Computed values

1. K3P (space group P63/mmc): PET-MAD-S 1.6 (machine-learned potential) cell volume per atom 35.2 Å³/atom
2. Ni3La7 (space group P63mc): DFT-PBEsol cell volume per atom 26.7 Å³/atom [lab value: volume 28.83 Å³/atom (diffraction)]